Calculations on Ge3C5 (P-43m) with DFT-PBE (remark: without LO-TO splitting) yield a highest-frequency Γ mode without LO–TO splitting of 810 cm-1.
Calculations on SrZnHf2O6 (P4/mmm) with MACE-MPA-0 (machine-learned potential) (remark: without LO-TO splitting) yield a highest-frequency Γ mode without LO–TO splitting of 794 cm-1.
Calculations on Pd2Pb3 (P-3m1) with DFT-PBEsol (remark: without LO-TO splitting) yield a highest-frequency Γ mode without LO–TO splitting of 121 cm-1.
With PET-OMat-S (machine-learned potential), we obtain for TiSiC2 (P63mc) (remark: without LO-TO splitting) a highest-frequency Γ mode without LO–TO splitting of 780 cm-1.
With MACE-MPA-0 (machine-learned potential), we obtain for WGeSiO6 (P2) (remark: without LO-TO splitting) a highest-frequency Γ mode without LO–TO splitting of 935 cm-1.
When unstrained ZnCO3 (R-3c) is measured, the highest zone-centre phonon is 1408 cm⁻¹ (powder, Raman). With DFT-r2SCAN, we obtain for smithsonite (zinc carbonate) (ε_biax = +1.6% in the (0001) plane) (remark: without LO-TO splitting) a highest-frequency Γ mode without LO–TO splitting of 1401 cm-1.
As measured, CuGaO2 (rhombohedral delafossite, R-3m) has a highest zone-centre phonon of 729 cm⁻¹ (Raman spectroscopy). With MACE-MPA-0 (machine-learned potential), we obtain for 2H-copper gallium oxide (P63/mmc) (remark: without LO-TO splitting) a highest-frequency Γ mode without LO–TO splitting of 663 cm-1.
Calculations on Cs3Ag3Bi2 (P-6m2) with PET-OMAD-S (machine-learned potential) (remark: without LO-TO splitting) yield a highest-frequency Γ mode without LO–TO splitting of 138 cm-1.
With PET-OMat-S (machine-learned potential), we obtain for SnSi3CGe3 (Amm2) (remark: without LO-TO splitting) a highest-frequency Γ mode without LO–TO splitting of 603 cm-1.
With CHGNet 0.3.0 (machine-learned potential), we obtain for a nanosheet of As2Te3 (arsenic telluride) (biaxially strained in plane by +1.6%) (remark: without LO-TO splitting) a highest-frequency Γ mode without LO–TO splitting of 195 cm-1.
Calculations on a sheet of Cd2AsI with DFT-PBE (remark: without LO-TO splitting) yield a highest-frequency Γ mode without LO–TO splitting of 203 cm-1.
With PET-MAD-S 1.6 (machine-learned potential), we obtain for VPdGe (P4/nmm) (remark: without LO-TO splitting) a highest-frequency Γ mode without LO–TO splitting of 302 cm-1.
With DFT-PBE, we obtain for Ga2PN (P-4m2) (remark: without LO-TO splitting) a highest-frequency Γ mode without LO–TO splitting of 478 cm-1.
Measurements on unstrained AlSb (F-43m) find a highest zone-centre phonon of 319 cm⁻¹ (infrared reststrahlen reflectivity). Calculations on zinc-blende aluminum antimonide (+1.6% uniaxial strain parallel to [110]) with PET-MAD-S 1.6 (machine-learned potential) (remark: without LO-TO splitting) yield a highest-frequency Γ mode without LO–TO splitting of 305 cm-1.
With DFT-PBEsol, we obtain for ordered Mg0.5Cd0.5S (R3m) ((0001) in-plane biaxial strain of +2%, no out-of-plane cell relaxation) (remark: without LO-TO splitting) a highest-frequency Γ mode without LO–TO splitting of 317 cm-1.
In experiments on KCl (Fm-3m), the highest zone-centre phonon is 145.4 cm⁻¹. Calculations on rock-salt KCl (Fm-3m) with CHGNet 0.3.0 (machine-learned potential) (remark: without LO-TO splitting) yield a highest-frequency Γ mode without LO–TO splitting of 119 cm-1.
Calculations on CdScAlTe4 (I-4) with SevenNet-l3i5 (machine-learned potential) (remark: without LO-TO splitting) yield a highest-frequency Γ mode without LO–TO splitting of 299 cm-1.
With EAM (force field), we obtain for CuCo2Ni (R-3m) (remark: without LO-TO splitting) a highest-frequency Γ mode without LO–TO splitting of 312 cm-1.
Calculations on MgSnN2 (magnesium tin nitride) (P3m1) with DFT (LDA) (remark: without LO-TO splitting) yield a highest-frequency Γ mode without LO–TO splitting of 661 cm-1.
With DFT-PBEsol, we obtain for ordered GeS0.5Te0.5 (Pm) (+4.5% shear, axes [001] and [010]) (remark: without LO-TO splitting) a highest-frequency Γ mode without LO–TO splitting of 245 cm-1.
When ScN (Fm-3m) is measured, the highest zone-centre phonon is 340.7 cm⁻¹ (film, spectroscopic ellipsometry). Calculations on rock-salt scandium nitride (+1.12% shear, axes [110] and [001]) with DFT-r2SCAN (remark: without LO-TO splitting) yield a highest-frequency Γ mode without LO–TO splitting of 307 cm-1.
Calculations on ordered Mg0.5Zn0.5O (P4/mmm) ((001) in-plane biaxial strain of +1.5%, no out-of-plane cell relaxation) with DFT-PBEsol (remark: without LO-TO splitting) yield a highest-frequency Γ mode without LO–TO splitting of 492 cm-1.
With DFT-PBEsol, we obtain for AgInAsCl (P3m1) (remark: without LO-TO splitting) a highest-frequency Γ mode without LO–TO splitting of 234 cm-1.
Experiment gives FeSi (cubic B20, P213) at ambient pressure a highest zone-centre phonon of 436 cm⁻¹ (Raman scattering). With DFT-PBE, we obtain for epsilon-FeSi (P213) (at 4 GPa) (remark: without LO-TO splitting) a highest-frequency Γ mode without LO–TO splitting of 478 cm-1.